Calculations on trigonal LiPtGaCl₆ [P3̄1c] with DFT (PBEsol) yield a formation enthalpy of -0.87 eV per atom. With r2SCAN meta-GGA, we obtain for tetragonal GaBP₂ [P4̄m2] a ρ of 3.781 g/cm3, an average nearest-neighbor distance of 2.113 Å, a lattice constant a of 3.488 Å, a length of lattice vector c of 5.144 Å and an average distance from the Ga site to its 4 nearest neighbors of 2.292 Å. With PET-OMat-S (machine-learned potential), we obtain for trigonal HfTaNbC₃ [P3̄m1] (P-3m1 order with 33% unlike pairs) a speed of sound (shear waves, polycrystal) of 3.949 km s⁻¹ and a Θ_D (elastic) of 573.9 K. With DFT (PBE), we obtain for CsLaNF [R3m] (-1.5% uniaxial strain along [11-20]) a strain energy of 1.413 meV per atom and an applied uniaxial stress (σ > 0 for tension) of -1.223 GPa. Calculations on hexagonal ZnGeN₂ [P6̄m2] with r²SCAN+D3(BJ) yield a ρ of 5.482 g/cm3, an average nearest-neighbor distance of 1.861 Å, a lattice constant a of 3.223 Å, a length of lattice vector c of 5.592 Å and an average distance from the Ge site to its 3 nearest neighbors of 1.861 Å. As measured, unstrained AlP (sphalerite, F-43m) has a = 5.451 Å (298 K) and a density of 2.36 g/cm³ (X-ray density). Calculations on zincblende AlP [F4̄3m] (+1.6% biaxial strain in the (111) plane) with DFT (PBE) yield a lattice constant a of 5.550 Å, a ρ of 2.253 g/cm3, an average nearest-neighbor distance of 2.386 Å, a smallest first-neighbour distance of aluminum of 2.386 Å, a maximum first-shell Al–neighbour separation r_max of 2.409 Å and a strain perpendicular to the (111) plane of -0.796 %. Calculations on rhombohedral Sb₂STe₂ [R3m] with PET-OMat-S+D3(BJ) (machine-learned potential) yield a V/N of 29.0 Å3/atom. Calculations on Mg3Hg2ZnSe6 [P3m1] with DFT (PBE) yield a calculated bandgap of 0.45 eV. With r2SCAN meta-GGA, we obtain for hexagonal MoN [P6₃/mmc] (-1.6% biaxial strain in the (0001) plane) a DOS near E_F (about ±0.2 eV) of 0.338 states/eV per atom, a strain energy of 12.01 meV per atom and a mean biaxial stress (tension positive) of -12.54 GPa. With BLYP, we obtain for B2 RuSi (on the lattice of RuAl) (remark: doubtful) a DOS near E_F (about ±0.2 eV) of 0.151 states/eV per atom. With CHGNet 0.3.0 (machine-learned potential), we obtain for tetragonal NaYAsBr [P4/mmm] (-2% biaxial strain in the (001) plane) a V/N of 24.8 Å3/atom. Calculations on tetragonal GdAu₃Ge [P4/nmm] with PBE+U yield a V/N of 21.1 Å3/atom. Calculations on monoclinic Pt₄Zn₃Sn₃ [P2/m] with DFT (PBE) yield an average first-shell bond length around the Sn site of 2.952 Å. Calculations on trigonal K₂AuMnCl₆ [P3̄m1] with DFT (PBE) yield a magnetization M of 0.40 Bohr magnetons per atom. With DFT (PBE), we obtain for tetragonal YSc₂InN₄ [I4̄m2] a C13 of 108.4 GPa, a C33 of 307.8 GPa, a C44 of 130.7 GPa, a VRH Poisson's ratio of 0.225, an aggregate compressional wave velocity V_P of 7.612 km s⁻¹ and a speed of sound (shear waves, polycrystal) of 4.536 km s⁻¹. With DFT (PBE), we obtain for rhombohedral ordered HgSe₀.₅Te₀.₅ [R3̄m] a DOS near E_F (about ±0.2 eV) of 0.602 states/eV per atom and an average v_F of 6.053 10⁵ m/s. With r2SCAN meta-GGA, we obtain for NaCl-type HoBi (remark: not the ground state) a magnetization M of 1.97 Bohr magnetons per atom. Experimentally, KNbO3 (P4mm) has a volume of 12.98 Å³/atom (diffraction). With DFT (PBE), we obtain for rhombohedral KNbO₃ a V/N of 13.4 Å3/atom. Calculations on cubic PbZr₃O₄Cl₆ [Fm3̄m] (at 12 GPa) with DFT (PBEsol) (remark: doubtful) yield a hole eff. mass (directional harmonic avg.) of 1.592 m₀. With DFT-LDA, we obtain for a sheet of ZrSSe (remark: doubtful) a valence band maximum below the vacuum level of 5.86 eV. With LAK, we obtain for trigonal Pb₃Si [P3m1] (remark: doubtful: it includes the strain energy of another functional's geometry) a formation enthalpy of 0.39 eV per atom. Calculations on cubic ordered AlSb₀.₇₅As₀.₂₅ [P4̄3m] with PBE+SOC yield a hole eff. mass (directional harmonic avg.) of 0.150 m₀. Calculations on orthorhombic Re₃Co₅ [Pmm2] with DFT-LDA yield a V/N of 11.7 Å3/atom. With DFT (PBEsol), we obtain for KAuMnS2 [I-4m2] (remark: not the ground state) a V/N of 21.6 Å3/atom.